DFT results

With r2SCAN, we obtain for KO3Br (R3m, #160) (remark: doubtful) a cell length c of 8.200 Å. Experiment gives it a = 6.02, c = 8.16 Å (G0_7 type).
Calculations on fcc Ir (Fm-3m, #225) (at 5 GPa) with PBE yield a mean density of states in a window of roughly ±0.2 eV centred on E_F of 0.879 states/eV per atom, a ⟨v_F⟩ of 8.143 10⁵ m/s, an isotropically averaged Drude plasma energy of 10.86 eV and a direction-averaged resistivity scaling figure of merit (ρ_0λ) of 3.649 10⁻¹⁶ Ω m². Experiment gives Ir (Fm-3m) a product of resistivity and mean free path of 3.8 10⁻¹⁶ Ω m² (film, 295 K, by Fuchs' model, Fuchs-Sondheimer fit of resistivity against thickness).